First-principles data

In the lab, LiScO2 (I41/amd) shows a = 4.182, c = 9.318 Å (powder). Within r²SCAN, lithium scandate (I41/amd, no. 141) is found to have a cell parameter a of 4.192 angstrom, a length of lattice vector c of 9.275 angstrom, a volumetric mass density of 3.420 g/cm^3 and a mean nearest-neighbour distance of 2.104 angstrom.

Within r²SCAN, wurtzite SiGe (P63mc) is found to have a cell parameter a of 3.903 angstrom, a length of lattice vector c of 6.452 angstrom, a volumetric mass density of 3.929 g/cm^3, a mean nearest-neighbour distance of 2.396 angstrom, a shortest Ge nearest-neighbour distance of 2.396 angstrom and a longest Ge–X distance (X = first-shell neighbor) of 2.413 angstrom.

B2PSb (R3m) (+1.5% uniaxial strain along [0001]) was studied in GGA-PBEsol, where its cell parameter a equals 3.446 angstrom, its length of lattice vector c equals 17.25 angstrom, its volumetric mass density equals 4.896 g/cm^3, its mean nearest-neighbour distance equals 2.036 angstrom, its shortest B nearest-neighbour distance equals 1.942 angstrom and its longest B–X distance (X = first-shell neighbor) equals 2.308 angstrom.

In experiments on SrCl2 (CaF2 type, Fm-3m) at ambient pressure, a = 6.99 Å. In experiments on SrCl2 (fluorite, Fm-3m) at ambient pressure, the density is 3.052 g/cm³ (300 K, X-ray density). Within GGA-PBEsol, fluorite-type strontium chloride (Fm-3m, no. 225) (at 1 GPa) is found to have a cell parameter a of 6.857 angstrom, a volumetric mass density of 3.265 g/cm^3, a mean nearest-neighbour distance of 2.969 angstrom, a shortest Sr nearest-neighbour distance of 2.969 angstrom, a longest Sr–X distance (X = first-shell neighbor) of 2.969 angstrom and a relative volume change of -2.454 %.

Experiment gives La3InN (Pm-3m) a = 5.102 Å (single crystal, single-crystal diffraction) and a density of 6.821 g/cm³ (cubic, calculated from X-ray lattice parameter). Within r²SCAN, inverse perovskite La3InN is found to have a cell parameter a of 5.136 angstrom, a volumetric mass density of 6.687 g/cm^3 and a mean nearest-neighbour distance of 2.781 angstrom.

As measured, NbFeSb (F-43m) has a = 5.956 Å (300 K, powder XRD). Within GGA-PBEsol, half-Heusler niobium iron antimonide is found to have a cell parameter a of 5.889 angstrom, a volumetric mass density of 8.798 g/cm^3, a mean nearest-neighbour distance of 2.550 angstrom and an average distance from Nb to its 4 nearest neighbors of 2.550 angstrom.

In the lab, unstrained LiF (Fm-3m) shows a = 4.018 Å and a density of 2.64 g/cm³ (single crystal, 295.4 K). Within GGA-PBEsol, lithium fluoride ((111) plane strained biaxially by +0.5%) is found to have a cell parameter a of 4.014 angstrom, a volumetric mass density of 2.665 g/cm^3, a mean nearest-neighbour distance of 2.007 angstrom, a shortest F nearest-neighbour distance of 2.007 angstrom, a longest F–X distance (X = first-shell neighbor) of 2.007 angstrom and a strain component in the direction normal to (111) of -0.212 %.

Within GGA-PBEsol, Al2BAs3 (I-4m2, no. 119) ((110) plane strained biaxially by -1%) is found to have a cell parameter a of 3.766 angstrom, a length of lattice vector c of 16.46 angstrom, a volumetric mass density of 4.120 g/cm^3, a mean nearest-neighbour distance of 2.294 angstrom, a shortest B nearest-neighbour distance of 2.188 angstrom and a longest B–X distance (X = first-shell neighbor) of 2.188 angstrom.

In the lab, NaBr (Fm-3m) shows a = 5.96 Å (cubic, single crystal) and a density of 3.2 g/cm³ (NaCl structure). rock salt sodium bromide (Fm-3m, no. 225) was studied in GGA-PBEsol, where its cell parameter a equals 5.935 angstrom, its volumetric mass density equals 3.270 g/cm^3, its mean nearest-neighbour distance equals 2.967 angstrom and its average distance from Na to its 6 nearest neighbors equals 2.967 angstrom.

Measurements on unstrained Ti2AlC (211 MAX phase, P63/mmc) find a density of 4.1 g/cm³. Measurements on unstrained Ti2AlC (P63/mmc) find a = 3.056, c = 13.623 Å. Ti2AlC MAX phase (P63/mmc) (+3% biaxial strain in the (0001) plane) was studied in GGA-PBEsol, where its cell parameter a equals 3.129 angstrom, its length of lattice vector c equals 13.46 angstrom, its volumetric mass density equals 3.922 g/cm^3, its mean nearest-neighbour distance equals 2.313 angstrom, its shortest Al nearest-neighbour distance equals 2.886 angstrom and its longest Al–X distance (X = first-shell neighbor) equals 3.129 angstrom.

ordered Sc0.5In0.5N (R3m, no. 160) (uniaxial strain ε = +2.25% along [11-20]) was studied in GGA-PBEsol, where its cell parameter a equals 3.473 angstrom, its length of lattice vector c equals 16.77 angstrom, its volumetric mass density equals 5.255 g/cm^3, its mean nearest-neighbour distance equals 2.101 angstrom, its shortest Sc nearest-neighbour distance equals 2.074 angstrom and its longest Sc–X distance (X = first-shell neighbor) equals 2.113 angstrom.

In experiments on ZnTe (F-43m) at ambient pressure, a = 6.101 Å. In experiments on ZnTe (sphalerite, F-43m) at ambient pressure, the density is 5.68 g/cm³. Within GGA-PBEsol, zinc telluride (at 2 GPa) is found to have a cell parameter a of 5.997 angstrom, a volumetric mass density of 5.945 g/cm^3, a mean nearest-neighbour distance of 2.597 angstrom, a shortest Zn nearest-neighbour distance of 2.597 angstrom, a longest Zn–X distance (X = first-shell neighbor) of 2.597 angstrom and a relative volume change of -3.518 %.